Calculated properties

Compound & Symmetry & observed & Theory & Remark & Average volume per atom [Å^3/atom] \\
\hline
monoclinic WAl4 & #8 & - & vdW-DF2 & - & 17 \\
RbBiGeS4 & P21/c & volume 27.41 Å³/atom (153 K, diffraction) & DFT-r2SCAN & - & 28 \\
monoclinic Ca5(BO3)3F & #8 & volume 12.59 Å³/atom (diffraction) & DFT-HSE06 & - & 13 \\
rhombohedral BiFeO3 & R3c & volume 12.40 Å³/atom (10 K, diffraction) & DFT (LDA) & - & 12 \\
L12-ordered Mn3Ir & - & - & optB86b-vdW & - & 12 \\
MgZn2-type ScOs2 & - & - & DFT-r2SCAN & - & 17 \\
AuCu3-type LaPd3 & - & volume 18.89 Å³/atom (diffraction) & DFT (LDA) & - & 17 \\
monoclinic Ba2V4Te3O18 & #15 & volume 15.09 Å³/atom (293 K, diffraction) & DFT-PBE & it relaxed far from the starting structure & 16 \\